Simulation summary

CdKSb (#129), +1.5% uniaxial strain along [110], other dimensions held; PBEsol; theoretical energy band gap 0.00 eV
alpha-V2O5 (Pmmn); PBE0; theoretical energy band gap 4.08 eV [experimental value: optical gap = 2.38 eV (orthorhombic layered (Pmmn), optical reflectance)]
Ni3Pt (#166), no spin; PBEsol; theoretical energy band gap 0.00 eV
AlCuNBr (#160); PBE; theoretical energy band gap 0.00 eV
MgCaB8 (#31), -1.5% biaxial strain in the (001) plane; LDA (remark: doubtful: the gap is so narrow that the bands may be crossed or inverted); theoretical energy band gap 0.09 eV
Ge2Ga2Te5 (#164), -2% biaxial strain in the (0001) plane; LDA; theoretical energy band gap 0.00 eV
sinoite (Si2N2O), -3% biaxial strain in the (001) plane, other dimensions held; HSE06@PBE; theoretical energy band gap 6.98 eV
CeOTe, 2D sheet; PBEsol; theoretical energy band gap 0.00 eV